Task: estimate the PBE result for ScGaO3 (R32) (+2.4% biaxial strain in the (0001) plane).
Answer: energy relative to the unstrained structure 13.87 meV atom⁻¹ and mean in-plane stress (negative in compression) 8.225 GPa

Q: What does PBE+D3(BJ) give for BeBrCl (Pbam) (-3% uniaxial strain along [001], other dimensions held) (remark: without LO-TO splitting)?
A: The highest phonon wavenumber at q = 0 (without LO–TO splitting) is 667 1/cm.

Task: estimate the PBE result for rhombohedral Cd5Sn (R32) (-1% biaxial strain in the (0001) plane).
Answer: N(E) within ~0.2 eV of E_F 0.411 states/eV per atom and mean in-plane stress (negative in compression) -0.971 GPa

Task: estimate the PBE+D3 result for CuPt-ordered Ga2PAs (R3m) (remark: doubtful: it includes the strain energy of another functional's geometry).
Answer: formation enthalpy -0.39 eV/atom

Q: What does AM05 give for orthorhombic ZrGeO4 (Pmn21) (+3% biaxial strain in the (100) plane, other dimensions held)?
A: The computed energy gap is 1.33 eV.

Q: What does PBEsol give for trigonal ordered In0.5Sc0.5N (P3m1)?
A: The average electron effective mass is 0.20 m0.

Q: What does GW (G₀W₀@PBE) give for orthorhombic ordered Cd0.5Zn0.5Se0.5S0.5 (Pmm2) (-3% biaxial strain in the (001) plane, other dimensions held)?
A: The computed lowest direct bandgap is 1.795 eV.
As measured, Cd0.5Zn0.5Se0.5S0.5 (wurtzite, P63mc) has a band gap of 2.43 eV (film, 300 K, optical transmission).

Task: estimate the SCAN result for hexagonal AgRu3Si2 (P6/mmm).
Answer: spin polarization around the Fermi energy -27.67 % and largest single-site spin moment (m_max) 0.902 μB

Task: estimate the B3LYP result for tetragonal ordered In0.5Ga0.25Al0.25Sb (P-42m) (remark: doubtful: the run may have ended in a false, metastable or unconverged electronic or spin state).
Answer: computed energy gap 0.42 eV

Q: What does PBE+U give for Gd2Zr2O7 (Fd-3m)?
A: The formation enthalpy is -3.90 eV/atom.

Task: estimate the PBE result for orthorhombic ordered Ge0.5Si0.5O2 (Fmmm) (at 6 GPa) (remark: doubtful).
Answer: hole effective mass (harmonic mean over directions) 1.702 m0

Q: What does PBE give for SnGeSi2O8 (Cmmm) (-1.6% biaxial strain in the (001) plane)?
A: The average electron effective mass is 0.29 m0.

Task: estimate the PBE+U result for monoclinic VMn3P4O16 (Pm).
Answer: largest single-site spin moment (m_max) 4.560 μB

Task: estimate the SevenNet-0 (machine-learned potential) result for monoclinic HfTa5C6 (C2/m).
Answer: softest optical mode frequency at q = 0 (negative if unstable) 74.07 1/cm

Task: estimate the PBEsol result for Ba2Cu3O4Cl2 (I4/mmm).
Answer: N(E) within ~0.4 eV of E_F 0.284 states/eV per atom

Q: What does LDA give for L12 PtFe3 (Pm-3m)?
A: The N(E) within ~0.2 eV of E_F is 1.425 states/eV per atom, the avg. Fermi velocity v_F is 2.907 10⁵ m/s, the spin polarization around the Fermi energy is -0.40 % and the largest single-site spin moment (m_max) is 2.349 μB.
Measurements on PtFe3 (Pm-3m) find an ordered moment of 2.7 μB (for Fe).